DFT results

When TaW3C2N2 (#8) (uniaxial strain ε = -0.8% along [001]) is calculated with PET-MAD-S 1.6 (machine-learned potential), the strain energy is 1.095 meV per atom and the uniaxial stress σ (positive in tension) is -4.059 GPa.

We ran DFT-HSE06 on ordered Mg0.5Cd0.5Te0.25Se0.75 (#6) and found that its ΔH_f is -1.0 eV per atom.

When BaSrIrZn6 (#156) is calculated with DFT-r2SCAN, the average volume per atom is 21 A^3/atom.

We ran DFT-PBEsol on Co7Ga (#139) and found that its D_calc is 9.377 g/cm³, its ⟨d_NN⟩ is 2.426 Å, its lattice parameter a is 3.488 Å, its c is 14.04 Å and its d_avg (Co site to first-shell neighbours) is 2.563 Å.

When Zr4MoGa3 (#140) is calculated with DFT-HSE06, the calculated band gap is 0.0 eV.

We ran DFT-r2SCAN on USbTe (I4/mmm) (remark: doubtful; without LO-TO splitting) and found that its top zone-centre optical mode is 130 cm-1.

We ran MACE-MPA-0 (machine-learned potential) on LuTi3N4 (#194) and found that its elastic stiffness constant C44 is 169.7 GPa, its ν_H is 0.232, its longitudinal wave velocity of the polycrystalline aggregate is 7.924 km s⁻¹, its aggregate shear-wave velocity V_S is 4.683 km s⁻¹ and its elastic Debye temperature θ_D is 708.6 K.

In the lab, CuAlSe2 (chalcopyrite, I-42d) shows a band gap of 2.7 eV (direct). When copper aluminum diselenide (#84) is calculated with SCAN, the calculated E_g^dir is 3.175 eV.

When cupric oxide (#64) (uniaxial [100] strain of +1%, laterally clamped) is calculated with MACE-MPA-0 (machine-learned potential) (remark: doubtful: it relaxed to a cell whose proportions differ from the given one's by over 8%), the strain energy is 1.297 meV per atom and the uniaxial stress σ (positive in tension) is 3.677 GPa.

Experimentally, BiAlCl6 (P21/c) has a volume of 29.79 Å³/atom (diffraction). When BiAlCl6 (#148) is calculated with DFT-r2SCAN, the average volume per atom is 24 A^3/atom.

When ordered Cd0.25Hg0.75S (#38) is calculated with DFT-PBEsol, the total-energy difference E − E(ordered I-42m) is -0.485 meV per atom.

When Cd2Zr3O8 (C2/m) is calculated with DFT-r2SCAN, the average volume per atom is 14 A^3/atom.

When CuScSeTe (R3m) is calculated with mTASK, the calculated E_g^dir is 1.363 eV.

When Nb8Fe (#69) (at 4 GPa) is calculated with vdW-DF2, the average DOS within approximately ±0.2 eV of the Fermi level is 0.964 states/eV per atom.

When Pd2AuSn (#123) is calculated with PET-OMat-S (machine-learned potential), the bulk elastic modulus is 134 GPa.

When Li8SnPbO8 (Amm2) is calculated with LDA+U, the calculated E_g^dir is 1.774 eV.

When acetonitrile (#36) (at 3 GPa) is calculated with r2SCANh, the calculated band gap is 7.3 eV.

We ran DFT-PBEsol on InAl2C (P63/mmc) and found that its average DOS within approximately ±0.2 eV of the Fermi level is 0.135 states/eV per atom, its Hill shear modulus is 59.95 GPa, its VRH Young's modulus is 151.5 GPa, its elastic stiffness constant C11 is 258.7 GPa, its elastic stiffness constant C12 is 71.39 GPa and its elastic stiffness constant C13 is 19.83 GPa.

When CIN (P4/nmm) is calculated with DSH, the calculated band gap is 7.4 eV.

When TaPd2Cu (#139) is calculated with SCAN+rVV10, the ΔH_f is -0.4 eV per atom.

When W6Cu7 (#166) (uniaxial [1-100] strain of +3%, laterally clamped) is calculated with EAM (force field), the strain energy is 13.63 meV per atom and the uniaxial stress σ (positive in tension) is 10.32 GPa.

When TiBi2FeO6 (R-3) (-1.5% biaxial strain in the (0001) plane) is calculated with DFT-r2SCAN, the calculated band gap is 0.3 eV.

When W3Co2Al3 (#189) (same cell size and shape as Ti3Co2Al3) is calculated with PET-OMat-S (machine-learned potential), the elastic stiffness constant C11 is 241.9 GPa, the elastic stiffness constant C12 is 127.7 GPa, the elastic stiffness constant C13 is 194.9 GPa, the elastic stiffness constant C33 is 140.3 GPa and the elastic stiffness constant C44 is 85.66 GPa.

When Ga2SiSe (#122) (shear strain of +4.5% between the [100] and [001] directions) is calculated with DFT-HSE06 (remark: doubtful: two programs disagree under PBEsol), the d_min(Ga–first shell) is 2.372 Å.